Simulation summary

Formula	Symmetry	observed	Method	Remark	Result
Y3MgIn2	P4/mmm	-	r²SCAN	-	resistivity times mean free path along worst axis 53.7 ×10⁻¹⁶ Ω m²
Fr2NiCl5 (francium nickel chloride)	P4/mmm	-	HSE06	-	sizes of the largest moments within atomic spheres (Ni) 1.04 μB
ZrPdZn	P63/mmc	-	r²SCAN	metallic, and in good metals electrons carry most of the heat	bulk over shear modulus 2.86; longitudinal sound speed 4.76 km/s; transverse sound speed 2.32 km/s; mean sound speed 2.61 km/s; Debye temperature 305 K; minimum lattice thermal conductivity 0.80 W/(m K)
PdAgAu4 intermetallic	C2/m	-	r²SCAN	-	mean Bader charge (Pd) 0.04 e; mean Bader charge (Ag) 0.27 e; mean Bader charge (Au) -0.08 e
Cu2HfGe (copper hafnium germanide)	Cmcm	-	r²SCAN	-	reflectance (450 nm) 50 %; reflectance (550 nm) 52 %; reflectance (633 nm) 54 %; reflectance (650 nm) 54 %
Ca2CoZnN	P4/mmm	-	r²SCAN	-	bulk modulus 70 GPa
FeB-type MnB	-	volume 8.59 Å³/atom (300 K, diffraction)	r²SCAN	-	volume 8.3 Å³ per atom
Nb2TeSe8	I422	-	r2SCAN+rVV10	-	volume 26.3 Å³ per atom
BaIn3Sn intermetallic	Imm2	-	r²SCAN	-	mean Bader charge (Ba) 1.31 e; mean Bader charge (In) -0.23 e; mean Bader charge (Sn) -0.61 e
AgCuP2S6	C2/c	-	r²SCAN	-	nearest neighbours (P–S) 1.98 Å; nearest neighbours (Cu–S) 2.25 Å; nearest neighbours (Ag–S) 2.48 Å
YBO2Te	Cmc2_1	-	r²SCAN	-	elastic constant (C44) 36.4 GPa; elastic constant (C55) 15.3 GPa; elastic constant (C66) 1.6 GPa
CuAu9In2	P4/mmm	-	r²SCAN	-	elastic constant (C11) 148 GPa; elastic constant (C12) 130 GPa; elastic constant (C13) 129 GPa; elastic constant (C33) 145 GPa; elastic constant (C44) 17.9 GPa; elastic constant (C66) 16.4 GPa
Fe5Rh6Zn intermetallic	Immm	-	r²SCAN	-	site moments (Zn) -0.04 μB
HfTi5Rh6 intermetallic	Immm	-	r²SCAN	-	plasma frequency 3.60 eV; rms Fermi velocity 3.13 ×10⁵ m/s; resistivity times mean free path 14.9 ×10⁻¹⁶ Ω m²; lowest plasma frequency 3.21 eV; highest plasma frequency 3.88 eV; resistivity times mean free path along best axis 10.4 ×10⁻¹⁶ Ω m²
ZrTaO4 (zirconium tantalum oxide)	I4_1md	-	r²SCAN	-	mean electron effective mass 1.70 electron masses
CaY intermetallic	R-3m	-	r²SCAN	-	interband ε2 (0.5 eV) 44; interband ε2 (0.75 eV) 32; interband ε2 (1 eV) 28; interband ε2 (1.25 eV) 25; interband ε2 (1.5 eV) 19; interband ε2 (2 eV) 13